{"compound": "La3LuCo4Si4", "space_group": "I4mm, No. 107", "method": "r2SCAN", "ρ_calc [g cm⁻³]": 6.644, "average nearest-neighbour interatomic distance [Å]": 2.510, "a [Å]": 5.482, "cell length c [Å]": 15.63, "average bond length from La to its 8 closest atoms [Å]": 3.089, "average bond length from Lu to its 8 closest atoms [Å]": 2.851}
{"compound": "Zr3Se3S2Te", "space_group": "P1, No. 1", "method": "r²SCAN+rVV10", "wavenumber of the lowest-lying optical phonon at the Brillouin zone centre (negative if imaginary) [cm-1]": 65.02}
{"compound": "Lu3AlC", "space_group": "Pm-3m, No. 221", "system": "on the lattice of Y3AlC", "method": "PBEsol+SOC", "DOS within ~0.2 eV of EF [states/eV per atom]": 0.199}
{"compound": "Sc3TaO", "space_group": "Pm-3m, No. 221", "method": "r2SCAN", "DOS within ~0.2 eV of EF [states/eV per atom]": 1.323, "isotropically averaged Drude plasma energy [eV]": 3.429, "direction-averaged ρλ [10⁻¹⁶ Ω m²]": 9.605}
{"compound": "CaCdZn2S4", "space_group": "Amm2, No. 38", "method": "vdW-DF2", "volume per atom [Å³ per atom]": 25.7}
{"compound": "CrAl4", "space_group": "Im-3m, No. 229", "method": "SCAN", "theoretical band-gap energy [eV]": 0.00}
{"compound": "Rb2PdAsP", "space_group": "P2_1/m, No. 11", "system": "-1.2% biaxial strain in the (001) plane", "method": "HSE06", "theoretical band-gap energy [eV]": 1.68}
{"compound": "mazorite (Ba3P2O8)", "method": "PET-OMAD-S (machine-learned potential)", "mean phonon thermal conductivity κph at a temperature of 300 K [W/m-K]": 1.587, "300 K lattice thermal conductivity (LTC) transverse to the c axis [W/m-K]": 1.425, "c-axis lattice thermal conductivity at 300 K [W/m-K]": 1.911, "mean phonon thermal conductivity κph at 300 K, excluding phonon-isotope scattering [W/m-K]": 1.591}
{"compound": "Ti2Pd2Ni2InAl", "space_group": "P-4m2, No. 115", "method": "BEEF-vdW", "theoretical band-gap energy [eV]": 0.00}
{"compound": "magnesium sulfate (MgSO4)", "space_group": "I-4, No. 82", "system": "-1% uniaxial strain along [001]", "method": "r2SCAN", "volume per atom [Å³ per atom]": 16.9, "measured": "unstrained MgSO4 (Pnma): volume 11.30 Å³/atom (4 K, diffraction)"}
{"compound": "Be3CdTe4", "space_group": "P-43m", "method": "HSE06", "wavenumber of the lowest-lying optical phonon at the Brillouin zone centre (negative if imaginary) [cm-1]": 67.13}
{"compound": "BaPtSe6", "space_group": "P-1, No. 2", "method": "r2SCAN", "remark": "doubtful", "average high-frequency dielectric constant": 6.984, "orientationally averaged refractive index in the long-wavelength limit": 2.643}